Ga<sub>2</sub>SiO<sub>5</sub> (Pnnm, no. 58), +1% biaxial strain in the (010) plane; PBE; electron band mass 0.35 m₀
MgGeN2 (I-42d); PBEsol; theoretical density 4.412 g/cc; mean nearest-neighbour distance 1.925 angstrom; length of lattice vector a 4.695 angstrom; cell length c 8.533 angstrom; shortest interatomic distance involving Mg 2.086 angstrom [experiment: MgGeN2 (Pna21): density 4.41 g/cm³ (X-ray density, X-ray powder diffraction)]
Ge3Si (P-3m1), +1.6% uniaxial strain along [0001]; PBE (remark: without LO-TO splitting); highest-frequency Γ mode without LO–TO splitting 381 cm-1
anatase titanium dioxide (I4<sub>1</sub>/amd, no. 141), +1% biaxial strain in the (001) plane; PET-OMat-S (machine-learned potential); strain-induced change in total energy 2.123 meV per atom; ⟨σ<sub>∥</sub>⟩ (tension positive) 2.877 GPa
TiSTe, sheet, +0.75% uniaxial strain in its plane, at right angles to a shortest lattice vector; PBEsol; E<sub>vac</sub> − E<sub>F</sub> 5.1 eV
Zn<sub>3</sub>FeC<sub>4</sub> (Immm, no. 71), at 12 GPa; PBEsol; DOS near E<sub>F</sub> (about ±0.2 eV) 0.282 states/eV per atom
SnMnCu<sub>2</sub> (Ama2, no. 40), +1.5% uniaxial strain along [100], other dimensions held; PET-OMat-S (machine-learned potential) (remark: not the ground state); strain-induced change in total energy 1.563 meV per atom; σ<sub>uniaxial</sub> (tensile > 0) 2.216 GPa
NbMo2S3Se3 (P3m1), +0.75% biaxial strain in the (0001) plane; PBE+rVV10L; DOS near E<sub>F</sub> (about ±0.2 eV) 0.292 states/eV per atom
AlB5As6 (P-62m); GFN1-xTB (tight binding); computed band gap 0.0 eV
CoTiGe (P-62m, no. 189); PBEsol; magnetic moment 0.0 μB/atom
Ru<sub>3</sub>CoGe<sub>2</sub>Si<sub>2</sub> (Pm, no. 6); PBEsol; V/N 14 Å³/atom
Cs<sub>2</sub>SiP<sub>2</sub> (Ibam, no. 72), -1% uniaxial strain along [010]; PBEsol; electron band mass 0.55 m₀
NbLaCa<sub>2</sub>O<sub>6</sub> (Pmm2, no. 25); MACE-MPA-0 (machine-learned potential); ΔE<sub>f</sub> -3.0 eV/atom
Hf<sub>3</sub>Na<sub>2</sub>Cl<sub>8</sub> (R3m, no. 160), +1.5% biaxial strain in the (11-20) plane; rev-vdW-DF2 (remark: doubtful: the gap is so narrow that the bands may be inverted); electron band mass 0.72 m₀
NbTaLi<sub>2</sub>O<sub>6</sub> (R-3, no. 148), -1% biaxial strain in the (10-10) plane; PBE; V/N 11 Å³/atom
SnTiSe<sub>4</sub> (P2/m, no. 10); PBE (remark: doubtful: it includes the strain energy of another functional's geometry); ΔE<sub>f</sub> -0.7 eV/atom
Co<sub>4</sub>InLiSe<sub>8</sub> (F-43m, no. 216); PET-OMat-S (machine-learned potential) (remark: without LO-TO splitting); highest-frequency Γ mode without LO–TO splitting 273 cm-1
Al<sub>2</sub>NAs (P3m1, no. 156); PBE+D3(BJ) (remark: doubtful: it relaxed to a cell whose proportions differ from the given one's by over 8%); DOS near E<sub>F</sub> (about ±0.4 eV) 0.333 states/eV per atom
Li<sub>8</sub>S<sub>3</sub>O (Pm-3m, no. 221); PBE; ΔE<sub>f</sub> -1.4 eV/atom
AlCl3 (C2/m, #12), biaxially strained by +0.75% in the (001) plane; PBE+D3(BJ); computed band gap 5.1 eV
AgCo (P-6m2, no. 187); EAM (force field); V/N 14 Å³/atom
D023 TiAl3 (I4/mmm); PBE; K<sub>0</sub> 106 GPa [experiment: TiAl3 (tI8, I4/mmm): bulk modulus 105.6 GPa (polycrystal, average of single-crystal constants)]
ReW<sub>3</sub>S<sub>8</sub> (P-6m2, no. 187), at 1.5 GPa; PBE+D3(BJ); V/N 17 Å³/atom
AlIn3NSb3 (R3m); PET-OMat-S+D3(BJ) (machine-learned potential) (remark: doubtful: the cell is unstable against strain in DFT); polycrystalline shear modulus in the Voigt-Reuss-Hill approximation 16.38 GPa; E<sub>Hill</sub> 44.24 GPa; stiffness matrix element C11 72.50 GPa; stiffness matrix element C12 29.66 GPa; stiffness matrix element C13 37.83 GPa; stiffness matrix element C33 93.46 GPa
SnHfPb<sub>2</sub>O<sub>6</sub> (Pmm2, no. 25); PBE (remark: doubtful); harmonic average of the effective mass of holes over crystal directions 0.685 m₀
GaInSeTe (R3m, no. 160); PBE+D3(BJ); V/N 29 Å³/atom
In<sub>7</sub>P<sub>4</sub>As<sub>3</sub> (Cm, no. 8); HSE06@PBE; computed lowest direct bandgap 0.845 eV
Al<sub>2</sub>AsSb (P-4m2, no. 115), +2% biaxial strain in the (001) plane; PBEsol0; computed lowest direct bandgap 1.877 eV
Al<sub>8</sub>Te<sub>2</sub>Se<sub>3</sub>S<sub>3</sub> (Cm, no. 8); r²SCAN+D3(BJ); ΔE<sub>f</sub> -0.8 eV/atom
Al<sub>2</sub>Ga<sub>3</sub>P<sub>5</sub> (R3m, no. 160); PBE0; computed band gap 3.0 eV
In<sub>5</sub>P<sub>2</sub>As<sub>3</sub> (Imm2, no. 44); PBE; lowest Γ-point phonon frequency excluding acoustic modes (imaginary reported as negative) 45.10 cm-1
CuPt-ordered Ga2PAs (R3m); HSE06@PBE; computed band gap 1.8 eV [experiment: Ga2PAs (alloy, F-43m): band gap 2.0 eV (300 K)]